Calculations on a fluorine interstitial defect in Cu$_2$In$_2$SeS$_3$ (space group C2, no. 5) with the study of a defect (r²SCAN, against HSE06's band edges) yield a defect formation energy at mid-gap under the most favorable growth conditions of 0.88 eV and a midgap interstitial formation energy E$_{form}$ relative to the elemental phase of -2.27 eV.
With r²SCAN0, we obtain for Ca$_{25}$Mg$_7$O$_{32}$ (space group Fmmm, no. 69) a net spin moment of 0.0 μB/atom.
Calculations on the (100) surface plane of DyVO$_4$ (space group I4$_1$/amd, no. 141) with band alignment in G0W0 (on r²SCAN's bands) (remark: 4f levels left out) yield an IP (G0W0, most stable surface) of 9.09 eV and a one-shot GW electron affinity at the most stable facet of 3.88 eV.
With DFT (r2SCAN), we obtain for double perovskite Sr$_2$GdRuO$_6$ a bulk modulus B of 146 GPa.
Calculations on the (110) surface of Hf4RuCu (space group P4/mmm) with DFT (r2SCAN) yield a work function of 4.1 eV.
Calculations on TmAu$_4$ (space group I4/m, no. 87) with DFT (r2SCAN) yield a formation enthalpy of -0.7 eV/atom.
With DFT (PBEsol), we obtain for Ga2AlN3 (space group Imm2) a formation enthalpy of -0.9 eV/atom.
Calculations on Ti$_6$Co$_7$ (space group R$\bar{3}$m, no. 166) with DFT (r2SCAN) yield a largest atomic magnetic moment of 1.60 μB, a magnetisation μ$_{0M}$ of 0.40 T and a magnitude of the spin polarization at the Fermi level of 10 %.
With HSE06, as a correction to r²SCAN+rVV10, we obtain for the (010) surface plane of CuAlTeSe (space group Cc, no. 9) (atoms: as cut, against: CdTe) an ionisation potential at the HSE06 level of 5.24 eV and an EA (HSE06) of 3.03 eV.
Calculations on Zn$_2$SnO$_4$ (space group P4$_1$22, no. 91) with DFT (r2SCAN) yield a self-trapped hole (STH) binding energy of 0.423 eV and a separation between the STH level and the top of the valence band of 1.08 eV.
Calculations on Ag8Hf4(AsO4)(PO4)7 (space group P1) with r²SCANh yield a volume per atom of 14 Å³/atom.
Calculations on Cs$_3$OBr (space group P6$_3$/mmc, no. 194) with r²SCAN+rVV10 yield a density of 4.57 g/cm³, an energy above the lowest-energy combination of other phases of -33 meV atom⁻¹ and an atomization energy per atom of 2.91 eV/atom.
With DFT (r2SCAN), we obtain for the (110) surface plane of BaZrTe$_3$ (space group Pnma, no. 62) an E$_{surf}$ of 0.4 J/m².
With r²SCAN+rVV10, we obtain for In$_4$SbS$_3$ (space group I4/mmm, no. 139) a shear modulus G of 27 GPa and an E of 71 GPa.
Calculations on PtCu6 (space group R-3) with DFT (r2SCAN) yield a density of 11.33 g/cm³, an energy above the lowest-energy combination of other phases of 16 meV atom⁻¹, an atomization energy per atom of 4.23 eV/atom and a density of states at the Fermi level of 0.31 per eV per atom.
With DFT (r2SCAN), we obtain for the (210) surface plane of B2 AgZn an E$_{surf}$ of 1.1 J/m².
Calculations on Mg$_4$Rh$_5$In (space group R$\bar{3}$m, no. 166) with DFT (r2SCAN) yield a volume per atom of 15 Å³/atom.
Calculations on the (11-1) surface of Cu2Ga2SeS3 (space group C2) with HSE06, as a correction to r²SCAN+rVV10 yield an ionisation potential at the HSE06 level of 5.89 eV and a HSE06 electron affinity of the most stable surface of 3.77 eV.
With HISS, we obtain for CuGaTeSe (space group I212121) a HISS-predicted energy gap of 1.61 eV and an offset of the lowest direct gap above the band gap calculated with HISS of 0.00 eV. Experimentally, CuGaTeSe (I-42d) has a band gap of 1.5 eV (film, optical transmittance and reflectance).
With r²SCAN+rVV10, we obtain for Sc$_7$Ni$_2$Te$_2$ (space group Imm2, no. 44) a bulk modulus B of 80 GPa.
Calculations on MnP-type PdSi (space group Pnma) with DFT (LDA) yield a formation enthalpy of -0.6 eV/atom. Experiment gives PdSi (Pnma) a formation enthalpy of -54 kJ/mol.
Calculations on the (10$\bar{1}$1) surface plane of ordered Sc$_{1.5}$In$_{0.5}$N (space group P6$_3$/mmc, no. 194) with r²SCAN+rVV10 yield an E$_{surf}$ of 1.7 J/m².
With DFT (r2SCAN), we obtain for the (210) surface of Ta3Al (space group Pm-3n) an E$_{surf}$ of 2.4 J/m².
With r²SCAN+rVV10, we obtain for Rb$_2$TiTe$_2$Se (space group Cmc2$_1$, no. 36) a volume per atom of 37 Å³/atom.